Task: estimate the hybrid DFT (HSE06) result for the SrZn₂Sn₂(100) surface (space group P2₁/m, No. 11) (14.0 Å film).
Answer: work function 3.66 eV

Task: estimate the HSE06+D3(BJ) result for a neutral vacant S site (Va_S) (site 6 of 7) in ZrSn₃S₇Se (space group P1, No. 1) (24-atom cell).
Answer: net spin moment of the cell 0.000 μB and largest spin moment on one atom 0.000 μB

Q: What does PET-OMat-S (machine-learned potential) give for Hf3MnN (space group Cmcm)?
A: The lowest optical phonon at the zone centre (negative if imaginary) is 84.11 cm⁻¹.

Q: What does DFT (r2SCAN) give for a neutral Cu self-interstitial (Cuᵢ) in La₄Pt₃Cu (space group Pmm2, No. 25) (32-atom cell)?
A: The largest shift of a host atom is 0.285 Å.

Q: What does DFT (PBEsol) give for a substitutional Al impurity at the Ga site (Al_Ga) in GaNbO₄ (gallium niobate) (space group C2/m, No. 12) (1 in 6) (remark: doubtful: the cell isn't fully relaxed)?
A: The calculated widest gap near the Fermi level is 3.592 eV and the calculated gap between filled and empty levels is 3.592 eV.

Q: What does hybrid DFT (HSE06) give for a neutral vacant Nb site (Va_Nb) (next to 4 Nb and 4 W) in Nb₃WMo₂ (space group Cmmm, No. 65) (24-atom cell)?
A: The density of states within about 0.4 eV of the Fermi level is 0.660 states/eV per atom.

Task: estimate the DFT (r2SCAN) result for the In₃Al₂N₂P₃(100) surface (space group Imm2, No. 44) (5.6 Å film).
Answer: calculated smallest direct gap 0.649 eV

Q: What does DFT (r2SCAN) give for Mg₂Cu₃P (space group P6₃/mmc, No. 194)?
A: The density of states within about 0.4 eV of the Fermi level is 0.201 states/eV per atom.

Q: What does DFT (LDA) give for the HfNb₂Mo(110) surface (space group P4/mmm, No. 123) (4.6 Å film)?
A: The density of states within about 0.2 eV of the Fermi level is 1.449 states/eV per atom.

Task: estimate the hybrid DFT (HSE06) result for the YCo₄Sn₂Ge₄(100) surface (space group I4̄2m, No. 121) (9.8 Å film).
Answer: work function 4.56 eV

Q: What does DFT (PBEsol) give for YbHg₂ (space group P6/mmm, No. 191)?
A: The volume is 23.3 Å³/atom.
In experiments on YbHg2 (P-3m1), the volume is 24.45 Å³/atom (diffraction).

Q: What does DFT (PBEsol) give for CoRu3Ag6Cu6 (space group Pm)?
A: The volume is 13.7 Å³/atom.